1. tetragonal Zr2HfSiO8 in I-4, +4.5% shear strain between [001] and [100]: DFT (PBE) mean distance to the nearest neighbour 1.890 Å, shortest distance from Hf to its first shell of neighbours 2.016 Å, longest distance from Hf to its first shell of neighbours 2.045 Å
2. orthorhombic PbSi3C4 in Pmm2: DFT (PBEsol) bulk modulus 186 GPa
3. wurtzite indium(III) nitride, -1.2% biaxial strain in the (0001) plane: GFN1-xTB (tight binding) energy relative to the unstrained cell 2.089 meV/atom, mean in-plane stress, positive in tension -1.637 GPa
4. rhombohedral Cd2AsBr in R3m: DFT-LDA volume 29.1 Å³/atom
5. orthorhombic ordered Ga0.5Al0.5As in Ima2: DFT (PBE) volume 23.8 Å³/atom
6. β-mercuric sulfide: DFT (PBE) shear modulus (Hill average) 15.46 GPa, Young's modulus (Hill average) 42.11 GPa, elastic constant C11 61.37 GPa, elastic constant C12 45.38 GPa, elastic constant C44 24.01 GPa, Poisson's ratio (Hill average) 0.362; vs lab value: C11 = 81.3 GPa (cubic), C12 = 62.2 GPa (β, 300 K), C44 = 26.4 GPa (cubic)
7. orthorhombic dilithium metasilicate in Cmc21, -2.4% biaxial strain in the (100) plane, other dimensions held: DFT-LDA static dielectric constant 5.8; vs lab value: unstrained Li2SiO3 (Cmc21): static permittivity = 6.7 (1 kHz to 10 MHz)
8. cubic ZnMn in Pm-3m: DFT (PBE) volume 13.4 Å³/atom; vs lab value: volume = 14.47 Å³/atom (diffraction)
9. orthorhombic MoTi3N2 in C2221: PET-OMat-S (machine-learned potential) formation energy -1.11 eV/atom
10. orthorhombic PNbAs2I2 in Imm2: DFT (PBE) (remark: doubtful: the average over energy may be far from the value at the Fermi level itself, and can even change the other way) density of states within about 0.4 eV of the Fermi level 0.421 states/eV per atom
11. monoclinic zinc metasilicate in Cm, +1% uniaxial strain along [001]: DFT (PBEsol) (remark: doubtful) hole mass (harmonic mean over directions) 1.449 m_e
12. rhombohedral WSiC2 in R3m: PET-OMAD-S (machine-learned potential) shear modulus (Hill average) 86.68 GPa, Young's modulus (Hill average) 231.0 GPa, elastic constant C11 359.9 GPa, elastic constant C12 145.8 GPa, elastic constant C13 153.1 GPa, elastic constant C33 454.8 GPa